- HgZnSSe (space group R3m, no. 160), Se_S^0, 28-atom cell, from the pure elements: DFT-LDA (remark: doubtful: it includes the strain energy of another functional's geometry) ΔEf 0.16 eV
- HgPb2SnS4 (space group P2/m, no. 10): GGA-PBE (remark: doubtful: the cell and its end members may not have kept one structure) excess enthalpy over a mechanical mixture of Cmmm Pb3SnS4 and Cmmm Hg3SnS4 25.06 meV/atom
- CdZnGeO4 (space group Pmma, no. 51): GGA-PBEsol volume 11.8 Å^3/atom
- Au2In4AgSn3 (space group Amm2, no. 38): GGA-PBEsol (remark: doubtful) DOS near EF (about ±0.4 eV) 0.413 states/eV per atom
- ReW3S6Se2 (space group P3m1, no. 156): PBE+D3(BJ) formation energy from the elements -0.71 eV/atom
- Ga2Al2SiO8 (space group Cm, no. 8), N_O (next to 2 Al and 1 Si), 12.5% N: GGA-PBEsol total spin magnetic moment of the cell 1 μ_B, maximum site-projected spin moment 0.527 μ_B
- LiC (space group Immm), neutral Li vacancy, 32-atom cell, Li-rich: PW91 ΔEf 4.23 eV
- hafnium titanate(1 0 0) (space group C2/m, no. 12), 18.1 Å film: r²SCAN electron affinity 3.59 eV
- In3P2As(1 0 0) (space group I4/mmm, no. 139), 5.9 Å film: r²SCAN calculated electronic band gap 0.00 eV
- GaAlN2 (space group P3m1, no. 156): SevenNet-0+D3(BJ) (machine-learned potential) bulk elastic modulus 195 GPa
- rock-salt columbium carbide(0 0 1) (space group Fm-3m, no. 225), 11.2 Å film: GGA-PBE DOS near EF (about ±0.2 eV) 0.368 states/eV per atom
- HfVN2(11-20) (space group P-6m2, no. 187), 7.1 Å film: DFT-LDA DOS near EF (about ±0.2 eV) 0.611 states/eV per atom
- Al2CS(11-20) (space group R3m, no. 160), 10.4 Å film: HSE06@PBE calculated electronic band gap 1.79 eV
- B2 IrAl (space group Pm-3m), (110) surface, 19.0 Å film: GGA-PBEsol calculated electronic band gap 0.00 eV
- Na2CoSnO4 (space group C2/m, no. 12): r2SCAN+rVV10 maximum site-projected spin moment 2.579 μ_B
- MnCoNi (space group P3m1, no. 156): GGA-PBEsol DOS near EF (about ±0.2 eV) 1.537 states/eV per atom, avg. Fermi velocity vF 2.561 10⁵ m/s, electron spin polarization in an energy window around EF 3.43 %, maximum site-projected spin moment 0.759 μ_B
- PbGe3STe3 (space group Pm, no. 6): rev-vdW-DF2 (remark: doubtful) CBM effective mass 0.49 mₑ
- vanadium(IV) fluoride, two-dimensional structure: DFT-LDA electron affinity 7.11 eV
- Al3In (space group Pm-3m): PET-MAD-S 1.6 (machine-learned potential) bulk elastic modulus 75 GPa
- kesterite-type copper zinc tin sulphide, Zn_Sn^0, 32-atom cell: GGA-PBE (remark: doubtful) total spin magnetic moment of the cell 0.338 μ_B, maximum site-projected spin moment 0.029 μ_B
- CrB-type nickel monoboride(0 0 1), 7.4 Å film: GGA-PBEsol E_vac − EF 5.28 eV
- Tl3GaAl4 (space group R-3m): MACE-MPA-0 (machine-learned potential) (remark: doubtful: the cell and its end members may not have kept one structure) excess enthalpy over a mechanical mixture of R-3m GaAl and R-3m TlAl 47.65 meV/atom
- MgZnO2(11-20) (space group R-3m, no. 166), 8.9 Å film: DFT-LDA E_vac − E_VBM 5.08 eV
- Ag4GeCS6 (space group Cm, no. 8): GGA-PBE VRH shear modulus G 7.27 GPa, Young's modulus (Voigt–Reuss–Hill average) 19.29 GPa, largest normal-mode wavenumber at the simulation cell's Brillouin-zone center 923.9 cm⁻¹, isotropic Poisson ratio (VRH) 0.328, longitudinal wave speed cL in a polycrystal 2.648 km/s, transverse sound velocity vt of the polycrystalline aggregate 1.341 km/s
- magnesium tin nitride (space group R3m, no. 160), V_N^0 (next to 3 Mg and 1 Sn), 28-atom cell, from the pure elements: SevenNet-l3i5 (machine-learned potential) ΔEf 0.55 eV
- molybdenum sulfoselenide (space group Pm, no. 6), two-dimensional structure, 1 layer: PBE+D3(BJ) electron affinity 3.95 eV
- GeSiO4 (space group Cmmm, no. 65): HSE06@PBE calculated electronic band gap 5.18 eV
- Ga3Al2As4Sb(0 1 0) (space group Imm2, no. 44), 6.2 Å film: r²SCAN (remark: doubtful: it includes the strain energy of another functional's geometry) surface formation energy 0.75 J/m²
- FeSi-type ruthenium monosilicide: r2SCAN0 (remark: doubtful: the step to a band edge, which was taken from another method's bands, may not hold here) calculated lowest direct band-gap energy E_dir 1.468 eV; vs measured: band gap = 0.31 eV (activated resistivity)
- PdNiSi (space group Amm2): GGA-PBEsol DOS near EF (about ±0.2 eV) 0.253 states/eV per atom
- LiZn3 (space group P63/mmc), (0001) surface, 8.7 Å film: GGA-PBE average nearest-neighbour interatomic distance 2.727 angstrom, slab thickness between the outermost nuclei 7.130 angstrom, closest atom–atom distance 2.713 angstrom
- SnGe9 (space group Cm, no. 8), V_Ge^0 (site 3 of 9), 30-atom cell: GGA-PBEsol average outward breathing displacement of the defect's nearest neighbours -0.452 angstrom, largest host-atom relaxation distance 0.530 angstrom